Formula & Symmetry & Case & Method & Remark & Result & observed \\
\hline
Al$_{3}$LiRu$_{2}$ & Cmmm & - & r2SCAN+rVV10 & - & formation energy -0.60 eV/atom & - \\
Rh$_{5}$Y(0001) surface & P6/mmm & - & r2SCAN+rVV10 & - & surface energy 2.41 J/m2 & - \\
YCBr & C2/m & - & vdW-DF-cx & - & magnetic moment 0.00 μB/atom & - \\
Rb2Na2In2O3 & P-1 & - & optB86b-vdW & - & magnetic moment 0.00 μB/atom & - \\
Ba4Ta2O9 & P-6 & - & r²SCAN & - & formation energy -3.21 eV/atom & - \\
CoPrSi & P4/nmm & - & r2SCAN, with faces that a learned potential relaxed and DFT didn't & - & formation energy of a 5 nm particle, from slabs that a learned potential relaxed and DFT didn't -0.420 eV per atom & - \\
Ni$_{2}$Si$_{2}$Sm & I4/mmm & - & r²SCAN & - & volume 15.2 Å³/atom & volume = 15.30 Å³/atom (diffraction) \\
CeRe$_{4}$Zr & P-3m1 & - & GGA-PBE & - & magnetic moment 0.00 μB/atom & - \\
LiNbO3-type lead nickelate & - & - & r2SCAN+U & - & theoretical band gap 0.34 eV & - \\
boron oxyfluoride & Pca2$_{1}$ & - & r2SCAN+D4 & - & formation energy -2.77 eV/atom & B3O3F3 (phase not stated): formation enthalpy = -2454 kJ/mol (298.15 K, solution calorimetry) \\
ThIrSn & P-62m & (11-21) surface & r²SCAN & - & adsorption energy of whole CH4 in r2SCAN -0.23 eV & - \\
GaN: GaN with 1 C and 1 Mg added, and 2 Ga and 1 N removed, in charge state −2, structure 6503fc & - & - & r²SCAN & - & energy from the start -0.15 eV & - \\
Si: silicon with 1 As and 2 C added, and 2 Si removed, structure 901db2 & - & - & r²SCAN & - & energy from the start -0.20 eV & - \\
Cl$_{4}$F$_{2}$SnTl$_{2}$ & C2/m & - & r2SCAN+rVV10 & - & density-of-states mass of the electrons 0.82 mₑ; electron mass in the lightest direction 0.59 mₑ; electron mass in the heaviest direction 1.36 mₑ; electrons' distance to the next band at their edge 3.08 eV; density-of-states mass of the holes 0.84 mₑ; hole mass in the lightest direction 0.64 mₑ & - \\
Os$_{3}$Pt/Os(0001) (T = 150 °C, p = 100 Pa) & - & - & RPBE & counted from water less hydrogen & energy of adsorbed O -0.20 eV & - \\
SnTaSe2 & P-6m2 & - & r²SCAN & - & formation energy -0.68 eV/atom & - \\